First-principles data

| Crystal | Symmetry | System | Method | Remark | Result | lab value |
|---|---|---|---|---|---|---|
| cubic cadmium selenide (CdSe) | F4̄3m | on the lattice of CdS | GW (G0W0 from PBEsol) | - | calculated smallest direct gap 1.493 eV | unstrained CdSe (zincblende, F-43m): band gap 1.7 eV (300 K) |
| YAl2InN4 | P2/m | - | DFT-PBEsol | - | direction-averaged hole mass mh (harmonic mean) 0.576 m₀; G_VRH 123.8 GPa; polycrystalline Young's modulus (Hill) 309.1 GPa; VRH Poisson's ratio 0.248; aggregate compressional wave velocity VP 7.840 km/s | - |
| delafossite CuRhO2 | R-3m | - | WC | - | volume per atom 11.6 Å³ per atom | volume 11.71 Å³/atom (diffraction) |
| hexagonal gallium bismuthide (GaBi) | P6₃/mmc | - | DFT-PBE | - | average DOS within approximately ±0.2 eV of the Fermi level 0.563 states/eV per atom; energy per atom referenced to the CsCl-type structure -0.56 meV/atom | - |
| SnSi3O8 | C2 | - | rigid-ion Morse (force field) | - | G_VRH 21.66 GPa; polycrystalline Young's modulus (Hill) 37.69 GPa | - |
| hexagonal MoSeTe | P6̄m2 | - | PET-OMat-S (machine-learned potential) | doubtful: it includes the strain energy of another functional's geometry | heat of formation -0.44 eV/atom | - |
| tetragonal Zr₂AlN₃ | I4/mmm | - | MACE-MPA-0 (machine-learned potential) | - | heat of formation -1.39 eV/atom | - |
| layered hexagonal aluminum nitride | - | started as P63/mmc | AM05 | - | energy relative to wurtzite 88.30 meV/atom | - |
| rhombohedral InGaS₂ | R3m | -2% biaxial strain in the (0001) plane | MACE-MPA-0+D3(BJ) (machine-learned potential) | - | lowest optical phonon frequency at Γ (imaginary shown as negative) 63.76 cm⁻¹ | - |
| HoB2 | P6/mmm | -1% biaxial strain in the (0001) plane | WC | - | net magnetization 1.28 Bohr magnetons per atom | HoB2 (P6/mmm): net moment 3 μB/atom (in a field of 5 T, at 2 K, by magnetisation, on a single crystal) |
| trigonal Ni₃Ag₂Cu₃Al₄ | P3m1 | on the lattice of Ni3Ag2Cu3In4 | DFT-PBEsol | - | average DOS within approximately ±0.4 eV of the Fermi level 0.455 states/eV per atom | - |
| trigonal Zn₂SSe | P3m1 | - | mBJ | - | direction-averaged hole mass mh (harmonic mean) 0.607 m₀ | - |
| hexagonal Tm₂Co₁₂P₇ | P6̄ | - | DFT-PBE | - | heat of formation -0.82 eV/atom | - |
| AlSb | F-43m | +1.6% uniaxial strain along [110], other dimensions held | PET-MAD-S 1.6 (machine-learned potential) | - | energy relative to the unstrained structure 2.202 meV/atom; tension-positive uniaxial stress 1.461 GPa | - |
| SiO2 | Cmcm | -0.5% biaxial strain in the (100) plane | DFT-PBEsol | doubtful | direction-averaged hole mass mh (harmonic mean) 2.011 m₀ | - |
| SnGeSb2Te5 | Cm | +1% uniaxial strain along [001] | DFT (LDA) | - | volume per atom 31.1 Å³ per atom | - |
| TiMo3Al2C2 | P3m1 | - | DFT-PBEsol | - | heat of formation -0.40 eV/atom | - |
| AlB2-type titanium diboride | - | - | DFT-r2SCAN | - | lowest optical phonon frequency at Γ (imaginary shown as negative) 518.7 cm⁻¹ | - |
| rhombohedral Ge₂Bi₂Te₅ | R3m | - | rev-vdW-DF2 | - | lattice constant a 4.288 angstrom; lattice constant c 53.99 angstrom; calculated density 6.962 g/cm³; mean distance to the closest neighbouring atom 2.990 angstrom; shortest Ge nearest-neighbour distance 2.848 angstrom; first-shell Ge bond distance (max.) 2.857 angstrom | Ge2Bi2Te5 (trigonal, P-3m1): density 7.28 g/cm³ (87 K, from X-ray cell) |
| Li2NF | P-6m2 | at 10 GPa | SevenNet-l3i5 (machine-learned potential) | doubtful: it relaxed to a cell whose proportions differ from the given one's by over 8% | volume per atom 8.5 Å³ per atom | - |
| tetragonal Ge₉Si | I4̄m2 | - | Tersoff (force field) | - | G_VRH 57.78 GPa; polycrystalline Young's modulus (Hill) 138.9 GPa; stiffness matrix element C11 160.6 GPa; stiffness matrix element C12 25.86 GPa; stiffness matrix element C13 47.19 GPa; stiffness matrix element C33 138.7 GPa | - |
| CoNi3Si8 | Pm-3m | +1.6% biaxial strain in the (110) plane, other dimensions held | DFT-PBEsol | - | average DOS within approximately ±0.4 eV of the Fermi level 0.191 states/eV per atom; energy relative to the unstrained structure 7.594 meV/atom; half-trace of the in-plane stress tensor (compression negative) 5.875 GPa | - |
| tetragonal Ag₆InSn | P4/mmm | +1.5% biaxial strain in the (001) plane | DFT-PBE | - | lattice strain perpendicular to the (001) planes -2.525 % | - |
| BaSnO3 | Pm-3m | on the lattice of BaPbO3 | DFT-PBEsol | - | mean distance to the closest neighbouring atom 2.320 angstrom; mean distance between the tin site and the 6 closest atoms 2.142 angstrom | - |